{"compound": "ilmenite-type LiTaO3", "space_group": "R-3", "system": "+1.8% shear strain between [11-20] and [0001]", "method": "SevenNet-0 (machine-learned potential)", "energy relative to the unstrained structure [meV per atom]": 0.188, "τ_shear [GPa]": 0.291}
{"compound": "orthorhombic MnFePtPd", "space_group": "Pmmm", "system": "lattice parameters set to MnFePtNi values", "method": "WC", "DOS near EF (about ±0.2 eV) [states/eV per atom]": 1.141, "spin polarization around the Fermi energy [%]": -12.66, "largest on-site spin moment [μ_B]": 3.159}
{"compound": "monoclinic PbGe3", "space_group": "C2/m", "system": "lattice parameters set to SnGe3 values", "method": "LDA", "calculated bandgap [eV]": 0.00}
{"compound": "ScCo2", "space_group": "Fd-3m", "method": "WC", "DOS near EF (about ±0.2 eV) [states/eV per atom]": 1.320, "spin polarization around the Fermi energy [%]": -24.49, "largest on-site spin moment [μ_B]": 0.614}
{"compound": "tetragonal Hf2N", "space_group": "P42/mnm", "method": "PBEsol", "formation energy from the elements [eV/atom]": -1.41}
{"compound": "rhombohedral GeSi13", "space_group": "R3m", "method": "GFN1-xTB (tight binding)", "C13 [GPa]": 45.30, "C33 [GPa]": 159.2, "C44 [GPa]": 40.87, "Poisson's ratio (Voigt–Reuss–Hill average)": 0.268, "Vickers hardness (empirical model) [GPa]": 6.919, "aggregate compressional wave velocity VP [km/s]": 7.843}
{"compound": "rhombohedral ScZnInO4", "space_group": "R3m", "method": "PBEsol+U", "atomic volume [Å^3/atom]": 12.4}
{"compound": "PbF2", "space_group": "Fm-3m", "system": "+1.5% shear strain between [110] and [001]", "method": "HSE06@PBE", "calculated Eg^dir [eV]": 5.892, "measured": "unstrained PbF2 (CaF2 type, Fm-3m): band gap 5.0 eV (approximate)"}
{"compound": "tetragonal CaZrO3", "space_group": "P4mm", "method": "PBE", "lowest zone-center optical phonon frequency (negative if imaginary) [1/cm]": 75.77}
{"compound": "tetragonal Cr3MnGaSn", "space_group": "P4mm", "method": "PBE", "atomic volume [Å^3/atom]": 13.4}
{"compound": "Ti8C5", "space_group": "R-3m", "system": "+1.5% uniaxial strain along [0001]", "method": "PET-OMAD-S (machine-learned potential)", "energy relative to the unstrained structure [meV per atom]": 2.289, "uniaxial stress (tension positive) [GPa]": 4.002}
{"compound": "orthorhombic VW2NbS8", "space_group": "Pmm2", "system": "+0.8% biaxial strain parallel to (010)", "method": "r2SCAN+D3(BJ)-ATM", "calculated bandgap [eV]": 0.00}
{"compound": "orthorhombic LaReFeSi2", "space_group": "Imma", "method": "PBE", "total magnetic moment per atom [μ_B/atom]": 0.04}
{"compound": "Ru4GeSi3", "space_group": "R3", "system": "on the lattice of Co4GeSi3", "method": "LDA", "remark": "doubtful: the gap is so narrow that the bands may be crossed or inverted", "calculated Eg^dir [eV]": 0.232}
{"compound": "TiSiO4", "space_group": "P-6m2", "method": "PBEsol", "formation energy from the elements [eV/atom]": -2.96}
{"compound": "cubic MnV2O4", "method": "LDA", "total magnetic moment per atom [μ_B/atom]": 0.15, "measured": "saturation moment per atom 0.293 μB (spinel, 4 K)"}
{"compound": "rhombohedral FePd", "space_group": "R-3m", "method": "PW91", "atomic volume [Å^3/atom]": 13.9}
{"compound": "MoSiC2", "space_group": "P-4m2", "method": "LDA", "formation energy from the elements [eV/atom]": 0.42}
{"compound": "rhombohedral CdZnSi2O6", "space_group": "R3", "method": "SevenNet-l3i5 (machine-learned potential)", "atomic volume [Å^3/atom]": 10.6}
{"compound": "trigonal AlGaN2", "space_group": "P3m1", "method": "PBE", "lowest zone-center optical phonon frequency (negative if imaginary) [1/cm]": 182.8}
{"compound": "rock salt InSe", "method": "PBE", "atomic volume [Å^3/atom]": 26.0}
{"compound": "hexagonal FeAs", "space_group": "P63/mmc", "method": "MACE-MPA-0 (machine-learned potential)", "remark": "not the ground state", "formation energy from the elements [eV/atom]": -0.13, "measured": "FeAs (westerveldite, Pnma): formation enthalpy -43.51 kJ/mol (298.15 K)"}
{"compound": "tetragonal NbP", "space_group": "I41md", "method": "r2SCAN", "bulk modulus B [GPa]": 195, "measured": "bulk modulus 207 GPa (synchrotron XRD in a diamond anvil cell)"}
{"compound": "monoclinic Sr3CdFe2O6", "space_group": "C2/m", "system": "+1.6% biaxial strain parallel to (100)", "method": "SCAN", "DOS near EF (about ±0.4 eV) [states/eV per atom]": 0.148, "spin polarization around the Fermi energy [%]": -9.68, "largest on-site spin moment [μ_B]": 3.487}
{"compound": "rock-salt LiBr", "space_group": "Fm-3m", "system": "+1.8% shear strain between [001] and [110]", "method": "PET-OMat-S (machine-learned potential)", "energy relative to the unstrained structure [meV per atom]": 0.419, "τ_shear [GPa]": 0.360}
{"compound": "monoclinic InScO3", "space_group": "C2/m", "system": "P = 5 GPa", "method": "PBEsol", "lattice parameter a [Å]": 11.80, "b-axis length [Å]": 3.183, "c [Å]": 6.750, "density [g/cm^3]": 5.648, "⟨dNN⟩ [Å]": 2.033, "smallest first-neighbour distance of oxygen [Å]": 1.968}
{"compound": "CoSO4", "space_group": "Cmcm", "system": "at 3 GPa", "method": "PBE", "total magnetic moment per atom [μ_B/atom]": 0.50}
{"compound": "zinc-blende AlAs", "space_group": "F-43m", "system": "+1.5% shear strain between [001] and [110]", "method": "PBE", "⟨dNN⟩ [Å]": 2.475, "smallest first-neighbour distance of aluminum [Å]": 2.475, "largest Al–ligand distance in the first coordination shell [Å]": 2.490}
{"compound": "monoclinic HfTiMo2", "space_group": "P2/m", "system": "P = 3 GPa", "method": "BLYP", "atomic volume [Å^3/atom]": 17.5}
{"compound": "orthorhombic InGaSTe", "space_group": "Pmn21", "system": "+3% uniaxial deformation along [100], cell otherwise fixed", "method": "PBEsol", "hole conductivity effective mass (directional harmonic mean) [m0]": 0.477, "energy relative to the unstrained structure [meV per atom]": 4.684, "uniaxial stress (tension positive) [GPa]": 2.050}
{"compound": "tetragonal MgCdGe2P4", "space_group": "I-4", "system": "-1.2% biaxial strain parallel to (001)", "method": "PET-OMat-S (machine-learned potential)", "atomic volume [Å^3/atom]": 22.6}
{"compound": "trigonal Pb2MgS2Se", "space_group": "P-3m1", "system": "+2% biaxial strain parallel to (0001)", "method": "PBEsol", "remark": "without LO-TO splitting", "highest phonon wavenumber at q = 0 (without LO–TO splitting) [1/cm]": 237}